DFT results

Gd7Rh17 (space group P-43m), (211)-oriented surface | DFT-r2SCAN | surface energy per unit area 1.86 J m-2
Bi8Te3 (space group R-3m) | r²SCAN+D4 | formation energy -0.12 eV/atom
LiSr5GdMg5O12 (space group P21/m), pH: 7 | a Pourbaix diagram (r²SCAN, with tabulated energies of ions and oxides) | energy above the Pourbaix hull at pH = 7 and E = 1.23 V 0.75 eV/atom | fraction of non-O, non-H atoms dissolved or released as gas at pH 7 and 1.23 V 100 % | V(O-containing solid products)/V(parent) at pH 7, E = 1.23 V 0.0
Sc5GaN5 (space group P4/mmm), (001)-oriented surface | DFT-r2SCAN | surface energy per unit area 0.34 J m-2
Mg3In28CrN32 (space group P3m1) | r²SCANh | computed energy gap 1.04 eV
1T-ZrS2 | r²SCAN+rVV10 | formation energy -1.80 eV/atom; vs experiment: formation enthalpy -577.39 kJ/mol (α, 298 K)
Cs3MoO5 (space group Ibam) | r²SCAN+U (remark: the magnetic order is undecided) | maximum local magnetic moment 0.93 Bohr magnetons | spontaneous magnetization 0.06 T
Ir4Al5 (space group I4/mmm) | DFT-r2SCAN | volume 13.7 Å³/atom
RbCa2Mo2O8(OH)·H2O (space group Cc) | DFT-HSE06 | net spin moment 0.00 Bohr magnetons per atom
CaTi4Mo4Sn3B12 (space group P-3m1) | DFT-PBEsol | net spin moment 0.00 Bohr magnetons per atom
PdSc24Te11S24 (space group Pmmm) | HSEsol | net spin moment 0.00 Bohr magnetons per atom
ScIrZn (space group Cmcm) | DFT-r2SCAN | bulk modulus B0 143 GPa
guanajuatite (Bi2Se3) | r²SCAN+D4 | computed energy gap 1.29 eV; vs experiment: Bi2Se3 (tetradymite, R-3m): band gap 0.27 eV (298 K)
CoRuSbTe3 (space group P21), (10-2)-oriented surface, spin-unpolarized | r²SCAN+rVV10 | surface energy per unit area 1.15 J m-2
BaF2 (space group P-62m) | DFT-r2SCAN | shear modulus G 27 GPa | tensile modulus 73 GPa; vs experiment: BaF2 (Fm-3m): Young's modulus 65.6 GPa; BaF2 (fluorite, Fm-3m): shear modulus 25.16 GPa (single crystal, 295 K, Hill average of single-crystal constants, ultrasonic pulse)
PdMo13S26 (space group R3), neutral vacant sulfur site, S-rich limit | r²SCAN+rVV10 | formation enthalpy 1.57 eV
LiAgScInO4 (space group P21/m) | evGW0 | computed energy gap 3.69 eV
Zr2O2SeS (space group P4mm) | r²SCAN+rVV10 | density ρ 6.30 g cm⁻³ | energy above the convex hull of competing phases 23 meV/atom | atomisation energy per atom 6.65 eV/atom
SmMgSi (space group I4/mmm), elements: metals | DFT-r2SCAN | formation energy of the most stable exchange antisite pair 2.41 eV
SrZn4Se5 (space group P213) | DFT-r2SCAN | formation energy -1.08 eV/atom
NaInS2 (space group R-3m), (10-14)-oriented surface | DFT-r2SCAN | surface energy per unit area 0.34 J m-2
PrCo2Al (space group Pmma) | DFT-r2SCAN (remark: 4f moments left out; the magnetic order is undecided) | maximum local magnetic moment 1.97 Bohr magnetons | spontaneous magnetization 0.57 T | spin polarization ratio at the Fermi energy (absolute value) 1 % | energy gain of the FM state over the most stable alternative spin configuration 4 meV per magnetic atom
RbScTe2 (space group I4/mcm) | r²SCAN+rVV10 | formation energy -1.34 eV/atom
Sr3Zr2O7 (space group I4/mmm) | DFT-r2SCAN | density ρ 5.16 g cm⁻³ | energy above the convex hull of competing phases 37 meV/atom | atomisation energy per atom 6.51 eV/atom